DFT results

compound, space group, system, theory, remark, result, expt.
cubic LiTl(1 1 0) surface, Pm3̄m, 16.9 Å thick layer, r2SCAN+SOC, doubtful, work function φ 3.6 eV, -
monoclinic La₃Au₂Si₄(1 1 0) surface, C2/m, 7.9 Å thick layer, DFT-LDA, doubtful: it includes the strain energy of another functional's geometry, γ_surf 1.3 J/m², -
rhombohedral Co₃PtAl₄, R3, -, GGA-PBEsol, -, density of states N(E) averaged over approximately E_F ± 0.4 eV 0.782 states/eV per atom; spin polarization near E_F -8.81 %; polycrystalline shear modulus in the Voigt-Reuss-Hill approximation 79.69 GPa; aggregate Young's modulus Y (VRH) 207.7 GPa; max. Γ phonon freq. (computed cell) 405.1 cm^-1; highest spin moment of any atom 0.256 μB, -
cubic Cu₃AsS₄, P4̄3m, "Ge-for-As substitution, site fraction 1/4", r²SCAN, -, density of states N(E) averaged over approximately E_F ± 0.4 eV 0.383 states/eV per atom, -
rhombohedral LaRu₂NiGa₄(101̄0) surface, R3̄m, 6.0 Å thick layer, HSE12s, -, calculated E_g 0.0 eV, -
orthorhombic Sc₅Co₂As, Fmmm, -, r²SCAN, -, unit-cell edge length a 9.402 Å; b-axis lattice constant 9.402 Å; c 13.45 Å, -
B2 NiMn, Pm-3m, -, GGA-PBEsol, -, average volume per atom 12 Å³/atom, volume 13.23 Å³/atom (diffraction)
tetragonal CsK₂I₃, I4/mmm, -, HSEsol, -, "C44 2.94 GPa; Poisson's ratio from the Hill-averaged bulk and shear moduli 0.294; polycrystalline P-wave velocity 2.323 km s⁻¹; speed of sound (shear waves, polycrystal) 1.255 km s⁻¹; θ_D^el 114.6 K", -
monoclinic InAl₃P₂As₂(0 1 0) surface, Cm, 8.0 Å thick layer, r²SCAN, -, calculated minimum direct band gap 1.904 eV, -
monoclinic Fe₅O₈(1 1 0) surface, C2/m, 4.8 Å thick layer, r²SCAN, -, CBM depth below vacuum 5.7 eV, -
TaPt7, C2/m, "neutral O interstitial, 32-atom cell, Ta-rich", MACE-MPA-0 (machine-learned potential), -, ΔE_f 0.9 eV, -
La3Pt2NiIn3, P31m, -, r2SCAN+rVV10, "doubtful: the average over energy may be far from the value at the Fermi level itself, and can even change the other way", density of states N(E) averaged over approximately E_F ± 0.4 eV 0.637 states/eV per atom, -
orthorhombic Fe₂Co₃Ir₇, Cmmm, -, PET-OMat-S (machine-learned potential), -, polycrystalline shear modulus in the Voigt-Reuss-Hill approximation 139.8 GPa; aggregate Young's modulus Y (VRH) 342.7 GPa; max. Γ phonon freq. (computed cell) 231.3 cm^-1; mixing energy relative to Fe₅Ir₇ and Co₅Ir₇ in the Cmmm structure -13.35 meV per atom; Poisson's ratio from the Hill-averaged bulk and shear moduli 0.226; polycrystalline P-wave velocity 4.799 km s⁻¹, -
rhombohedral InGa₄As₃Sb₂, R3m, "Ge-for-Ga substitution (next to 3 As and 1 Sb), site fraction 1/12", r²SCAN, -, density of states N(E) averaged over approximately E_F ± 0.4 eV 0.098 states/eV per atom, -
cubic Pb₂AlNbO₆, Fm3̄m, "Sn-for-Pb substitution, site fraction 1/8", AM05, doubtful: it includes the strain energy of another functional's geometry, ΔE_sub 0.3 eV, -
L21 TaCo₂Al(1 1 0) surface, -, 6.2 Å thick layer, GGA-PBEsol, -, density of states N(E) averaged over approximately E_F ± 0.2 eV 0.806 states/eV per atom; highest spin moment of any atom 0.037 μB, -
hexagonal Mg₂Ni₃As, P6₃/mmc, "In-for-Mg substitution, site fraction 1/12", r²SCAN, -, ΔE_sub 0.4 eV, -
trigonal RbCdInCl₆, P312, "neutral H interstitial defect, 27-atom supercell, referenced to the pure elements", GGA-PBEsol, -, ΔE_f 1.6 eV, -
monoclinic K₂SrZn₂S₄(0 1 0) surface, C2/m, 4.0 Å thick layer, PET-OMat-S (machine-learned potential), -, γ_surf 0.3 J/m², -
NbRh, P4/mmm, "(101) surface, 11.4 Å film", DFT-LDA, "doubtful: the cells may differ in a second way, such as a distortion that only some of them made, so their differences needn't come from the stated change", density of states N(E) averaged over approximately E_F ± 0.2 eV 0.722 states/eV per atom, -
orthorhombic NiBi(1 0 0) surface, Cmcm, 9.2 Å thick layer, GGA-PBEsol, doubtful, density of states N(E) averaged over approximately E_F ± 0.2 eV 0.630 states/eV per atom, -
GaO, -, "(110) film, about 9 Å thick, with Al for the outermost Ga", GGA-PBEsol, -, work function φ 4.7 eV, -
tetragonal V₂CoPd(1 1 0) surface, P4/mmm, 3.7 Å thick layer, r2SCAN+rVV10, -, γ_surf 2.8 J/m², -
tetragonal SrCu₂O₂, I4₁/amd, "P-for-O substitution, site fraction 1/20", SevenNet-l3i5 (machine-learned potential), -, ΔE_sub 3.4 eV, -
orthorhombic Na₅InO₄(0 0 1) surface, Pmmn, 10.9 Å thick layer, HSE, -, CBM depth below vacuum 2.8 eV, -
orthorhombic FrZnI₃, Cmc2₁, -, HSEsol, -, calculated minimum direct band gap 4.044 eV, -
orthorhombic In₂MnTeO₈, Cmmm, -, GGA-PBEsol, -, highest spin moment of any atom 2.493 μB, -
monoclinic Ca₂Ag₂CuNi₇, Pm, -, r²SCAN, -, average volume per atom 14 Å³/atom, -
Co2Ni2Cu3, R-3m, "(10-11) surface, 8.5 Å film", GGA-PBEsol, -, magnetic moment per atom 0.7 μB/atom, -
rock-salt ScS, Fm-3m, -, OFR2, -, density of states N(E) averaged over approximately E_F ± 0.4 eV 0.539 states/eV per atom, -
cubic V₆MoFe, Pm3̄, "neutral vanadium on the Fe site, 32 atoms/cell", r²SCAN, -, mean radial shift ⟨Δr⟩ of the defect's first neighbours (negative if inward) 0.047 Å; max. displacement of host atoms 0.048 Å, -
trigonal CoAu₂CuSn₄, P3m1, "neutral Au vacancy (next to 1 Au, 1 Cu and 6 Sn), 32 atoms/cell", r²SCAN, -, mean radial shift ⟨Δr⟩ of the defect's first neighbours (negative if inward) -0.136 Å; max. displacement of host atoms 0.183 Å, -